{"compound": "Sc2TaNbO8", "space_group": "P2", "system": "+4.5% shear strain between [010] and [100]", "method": "HSE06", "calculated smallest direct gap [eV]": 5.288}
{"compound": "ordered Mg0.25Zn0.75O", "space_group": "I-42m", "experiment": "Mg0.25Zn0.75O (alloy, wurtzite, P63mc): band gap 3.8 eV (film, 300 K, optical absorption)", "method": "rSCAN", "calculated band gap [eV]": 1.83}
{"compound": "cubic Laves phase Au2Pb", "system": "+1.6% biaxial strain in the (001) plane", "method": "LDA", "remark": "doubtful: the k-mesh, or the interpolation on it, may be too coarse", "energy relative to the unstrained cell [meV/atom]": 3.938, "mean in-plane stress, positive in tension [GPa]": 1.903}
{"compound": "CaCu2Bi2", "space_group": "P-3m1", "method": "GGA-PBEsol", "density [g/cm³]": 8.112, "mean distance to the nearest neighbour [Å]": 2.751, "lattice constant a [Å]": 4.551, "lattice constant c [Å]": 6.678, "mean distance from the Cu site to its 4 nearest neighbours [Å]": 2.674}
{"compound": "HfSnS2Se2", "space_group": "Pm", "method": "PBE+D3(BJ)", "lattice constant a [Å]": 5.944, "lattice constant b [Å]": 3.695, "lattice constant c [Å]": 6.506, "density [g/cm³]": 6.037, "mean distance to the nearest neighbour [Å]": 2.589, "β of the conventional cell [°]": 91.42}
{"compound": "CdSn2GeO4", "space_group": "Cm", "system": "at 3 GPa", "method": "HSE06@PBE", "calculated smallest direct gap [eV]": 1.400}
{"compound": "potassium arsenite", "space_group": "R-3m", "method": "GGA-PBE", "density [g/cm³]": 4.113, "mean distance to the nearest neighbour [Å]": 2.361, "lattice constant a [Å]": 3.324, "lattice constant c [Å]": 18.48, "mean distance from the As site to its 6 nearest neighbours [Å]": 2.243}
{"compound": "Th2AsPTe2", "space_group": "P-4m2", "method": "SevenNet-0 (machine-learned potential)", "formation energy [eV per atom]": -1.20}
{"compound": "BaTiO3", "space_group": "Cmcm", "system": "at 4 GPa", "experiment": "BaTiO3 (P4mm) at ambient pressure: bulk modulus 174 GPa", "method": "r²SCAN", "bulk modulus [GPa]": 174}
{"compound": "marcasite-type ruthenium diphosphide", "space_group": "Pnnm", "system": "+3% uniaxial strain along [100]", "method": "r²SCAN", "remark": "without LO-TO splitting", "highest zone-center phonon frequency [cm⁻¹]": 496}
{"compound": "aluminum nitride", "space_group": "P6_3/mmc", "system": "-0.75% uniaxial strain along [11-20]", "experiment": "unstrained AlN (P63mc): volume 10.43 Å³/atom (diffraction)", "method": "GGA-PBEsol", "volume [Å³ per atom]": 8.4}
{"compound": "CuAl2", "space_group": "I4/mmm", "experiment": "CuAl2 (CuAl2 type, I4/mcm): band gap 0 eV (a metal, no gap)", "method": "PW91", "calculated band gap [eV]": 0.00}
{"compound": "ordered SrHf0.5Zr0.5O3", "space_group": "Amm2", "method": "r²SCAN", "formation energy [eV per atom]": -3.58}
{"compound": "Rb2AgAsI6", "space_group": "Fm-3m", "system": "at 2 GPa", "method": "WC", "volume [Å³ per atom]": 36.1}
{"compound": "Gd6Ag23Ge", "space_group": "Fm-3m", "method": "PBE+U", "net magnetic moment [μB per atom]": 1.50}
{"compound": "CsO", "space_group": "Immm", "system": "+1% uniaxial strain along [001]", "method": "WC", "calculated band gap [eV]": 1.81}